Computed values

* TiCuAl2 (P-6m2): r²SCAN (remark: doubtful) ρ(300 K) 17.7 uOhm cm
* HfTaC<sub>2</sub> (P4/mmm, tetragonal), 1 + 1 superlattice: r²SCAN direction-averaged resistivity scaling figure of merit (ρ<sub>0λ</sub>) 9.803 10⁻¹⁶ Ω m², ab-plane ρ × λ 10.22 10⁻¹⁶ Ω m², c-axis resistivity–mean free path product 9.058 10⁻¹⁶ Ω m², VRH Poisson's ratio 0.196, longitudinal sound velocity v<sub>l</sub> (polycrystalline) 6.588 km/s, speed of sound (shear waves, polycrystal) 4.053 km/s
* AuCu<sub>2</sub>In (P-3m1, trigonal): DFT-LDA (remark: doubtful) N(E) within ~0.2 eV of E<sub>F</sub> 0.369 states/eV per atom, mean Fermi speed 7.270 10⁵ m/s
* SnPb2S2Se (I4/mmm): r²SCAN calculated energy gap 0.00 eV
* α-tin (Fd-3m, cubic): GGA-PBE N(E) within ~0.4 eV of E<sub>F</sub> 0.105 states/eV per atom
* TiTaNbAl<sub>5</sub> (P4/mmm, tetragonal): r²SCAN ΔE<sub>f</sub> -0.39 eV atom⁻¹
* Ga2AlAs3 (I-4m2): RPBE atomic volume 24.5 Å³ per atom
* Sc3AlN4 (I4/mmm): GGA-PBEsol bulk modulus K 219 GPa
* ZrInN<sub>2</sub> (P4/mmm, tetragonal): GGA-PBE N(E) within ~0.4 eV of E<sub>F</sub> 0.299 states/eV per atom, ΔH<sub>mix</sub> relative to ZrN (Fm-3m) and InN (Fm-3m) 171.3 meV/atom
* half-Heusler VCoSn (F-43m): GGA-PBEsol (remark: doubtful) orientationally averaged electronic relative permittivity ε<sub>r</sub>,∞ 31.25, lattice thermal conductivity at room temperature, averaged over x, y and z 17.02 W m⁻¹ K⁻¹, average lattice thermal conductivity of the isotopically pure crystal at room temperature 17.61 W m⁻¹ K⁻¹, directionally averaged long-wavelength refractive index 5.590
* niobium (Nb) (Im-3m, cubic), at 10 GPa: GGA-PBEsol N(E) within ~0.2 eV of E<sub>F</sub> 1.389 states/eV per atom, mean Fermi speed 6.043 10⁵ m/s, orientationally averaged unscreened plasma frequency 9.899 eV, direction-averaged resistivity scaling figure of merit (ρ<sub>0λ</sub>) 3.677 10⁻¹⁶ Ω m²; vs experiment: Nb (Im-3m) at ambient pressure: plasma energy 7.21 eV (from infrared Drude fit, optical), product of resistivity and mean free path 3.72 10⁻¹⁶ Ω m² (the material constant of Mayadas et al.)
* MgZnSe2 (Cm): HSE06@PBE calculated energy gap 2.83 eV
* 6H-silicon carbide, started as P63mc (form 1): GGA-PBEsol atomic volume 10.4 Å³ per atom; vs experiment: volume 10.36 Å³/atom (6-layer polytype, diffraction)
* NiAs-type palladium monotelluride, +1.5% biaxial strain in the (0001) plane: GGA-PBEsol strain perpendicular to the (0001) plane -1.385 %
* face-centered cubic gold: SCAN atomic volume 17.1 Å³ per atom; vs experiment: volume 16.96 Å³/atom (diffraction)
* tetragonal barium peroxide: r²SCAN wavenumber of the lowest-lying optical phonon at the Brillouin zone centre (negative if imaginary) 169.1 cm-1